Computed values

In2AlN3 [P3m1], +1.5% uniaxial strain along [0001] / LAK / average volume per atom 14.4 Å3/atom
Ag2SiTe3 [Imm2], -0.75% uniaxial strain along [100] / SCAN+rVV10 / average volume per atom 29.4 Å3/atom
TlLaIn2Cl6 [R3] / hybrid DFT (HSE06) / average volume per atom 37.3 Å3/atom
SnY4S7 [P-3m1], at 1 GPa / optPBE-vdW / average volume per atom 25.2 Å3/atom
IrGa [P63/mmc] / hybrid DFT (HSE06) / average volume per atom 15.8 Å3/atom; vs experiment: IrGa (Pm-3m): volume = 13.55 Å³/atom (diffraction)
Ni3CoSiGe [No. 156], at 3 GPa / DFT (PBEsol) / average volume per atom 10.8 Å3/atom
GaPdSc [No. 194] / DFT (PBEsol) / average volume per atom 16.7 Å3/atom
Ta2ZrSi2 [No. 127] / DFT (r2SCAN) / average volume per atom 16.5 Å3/atom
beta1-trinickel silicide / DFT-LDA / average volume per atom 10.1 Å3/atom
CGeSi3 [No. 12], at 4 GPa / DFT (PBEsol) / average volume per atom 15.7 Å3/atom
PbGe3C [Imm2] / MACE-MPA-0 (machine-learned potential) / average volume per atom 20.2 Å3/atom
ZnHg2CdS4 [No. 1] / DFT (r2SCAN) / average volume per atom 24.1 Å3/atom
PdNi2Zn [P4/mmm] / DFT (r2SCAN) / average volume per atom 12.3 Å3/atom
Sn3S3Se2Te [P3m1] / rev-vdW-DF2 / average volume per atom 25.5 Å3/atom
In2Cu3Sb [No. 123] / DFT (r2SCAN) / average volume per atom 17.8 Å3/atom
Rb2OsRuF12 [C2] / DFT (PBEsol) / average volume per atom 20.7 Å3/atom
SnNb3Ge5 [No. 5] / DFT (r2SCAN) / average volume per atom 17.0 Å3/atom
La2OsRhSi4 [Amm2], -2% uniaxial strain along [100] / PET-OMAD-S (machine-learned potential) / average volume per atom 18.4 Å3/atom
Cu2HfTe3 [C2/m], -2.4% uniaxial strain along [100] / SevenNet-0 (machine-learned potential) / average volume per atom 25.2 Å3/atom; vs experiment: unstrained Cu2HfTe3 (C2/m): volume = 24.42 Å³/atom (diffraction)
tetrataenite (NiFe), at 8 GPa / SevenNet-0 (machine-learned potential) / average volume per atom 10.5 Å3/atom; vs experiment: NiFe (P4/mmm) at ambient pressure: volume = 11.49 Å³/atom (diffraction)
Pt4Mo [No. 87], -1.2% biaxial strain in the (001) plane / DFT (r2SCAN) / average volume per atom 15.1 Å3/atom
zinc monosulfide [No. 156], -2% biaxial strain in the (10-10) plane / DFT (r2SCAN) / average volume per atom 19.1 Å3/atom; vs experiment: unstrained ZnS (16-layer polytype, P63mc): volume = 19.78 Å³/atom (diffraction)
Zr3O [No. 167], +2.25% uniaxial strain along [11-20] / hybrid DFT (HSE06) / average volume per atom 18.0 Å3/atom; vs experiment: unstrained Zr3O (R-3c): volume = 17.83 Å³/atom (diffraction)
NiCaBr6 [No. 148] / hybrid DFT (HSE06) / average volume per atom 28.2 Å3/atom
Sn4Au4EuSr [No. 99] / DFT (PBEsol) / average volume per atom 24.2 Å3/atom
LaIr2In9 [P6/mmm] / MACE-MPA-0 (machine-learned potential) / average volume per atom 24.1 Å3/atom
PtCrRuV [No. 47] / DFT (PBEsol) / average volume per atom 13.1 Å3/atom
In2B2P3As [No. 156] / PET-MAD-S 1.6 (machine-learned potential) / average volume per atom 17.3 Å3/atom
Hf4Si2AsS [P-6m2] / DFT (PBEsol) / average volume per atom 18.6 Å3/atom
NiPdCo2Ru4 [No. 38] / PET-OMat-S (machine-learned potential) / average volume per atom 12.9 Å3/atom
TaHf4N4 [No. 87] / TM / average volume per atom 12.4 Å3/atom
Zn2Sr3P4 [No. 12] / DFT-LDA / average volume per atom 21.5 Å3/atom